cubic SrTiO3 in Pm-3m; r²SCAN0; theoretical electronic band gap 4.45 eV [observed: band gap 3.1 eV (powder, diffuse reflectance)]
Na$_{2}$PdC$_{2}$ in P$\bar{3}$m1; HSE06@PBE; theoretical electronic band gap 1.75 eV [observed: smallest direct gap 2.09 eV (powder, diffuse reflectance)]